First-principles data

| Formula | Space group | Case | Functional | Result | observed |
|---|---|---|---|---|---|
| Li$_2$K$_2$SeTe | P4mm | Bi replacing Te, 1 in 4 | r2SCAN meta-GGA | lattice constant a 4.655 Å; lattice constant c 7.635 Å; mean distance from the doped site to its 4 nearest neighbours 2.924 Å; change in volume per atom 1.335 % | - |
| GaMg$_8$ | I4/mmm | Sn replacing Ga, 1 in 8 | r2SCAN meta-GGA | lattice constant a 9.407 Å; lattice constant c 4.406 Å; mean distance from the doped site to its 12 nearest neighbours 3.136 Å; change in volume per atom 0.593 % | - |
| vysotskite (PdS) | P4$_2$/m | Cl replacing S, 1 in 16 | r2SCAN meta-GGA | lattice constant a 6.493 Å; lattice constant c 6.651 Å; mean distance from the doped site to its 4 nearest neighbours 2.443 Å; change in volume per atom 0.815 % | - |
| Ba$_2$Si | Pnma | - | r2SCAN meta-GGA | lattice constant a 8.465 Å; lattice constant b 5.410 Å; lattice constant c 10.12 Å | a = 8.43, b = 5.4, c = 9.88 Å (diffraction, on the paper's own axes) |
| Hf3Ta2S2Se8 | P1 | I substituting for Se (site 1 of 8), 1 in 16 | r²SCAN+D3(BJ) | lattice constant a 3.631 Å; lattice constant b 9.000 Å; lattice constant c 11.41 Å; mean distance from the doped site to its 3 nearest neighbours 2.979 Å; change in volume per atom 2.899 % | - |
| Pd$_3$V$_2$ | I4/mmm | Ni replacing Pd (next to 4 Pd and 8 V), 1 in 15 | r2SCAN meta-GGA | lattice constant a 2.679 Å; lattice constant c 19.37 Å; mean distance from the doped site to its 12 nearest neighbours 2.647 Å; change in volume per atom -1.209 % | - |
| Al$_{12}$W$_2$NbTi | Pmmm | - | r2SCAN meta-GGA | lattice constant a 3.803 Å; lattice constant b 7.623 Å; lattice constant c 8.396 Å | - |
| SnNbHf$_2$S$_8$ | P2/m | - | r²SCAN+D3(BJ) | lattice constant a 5.873 Å; lattice constant b 3.560 Å; lattice constant c 12.53 Å; density 5.233 g/cm³; mean distance to the nearest neighbour 2.507 Å; β of the conventional cell 90.01 ° | - |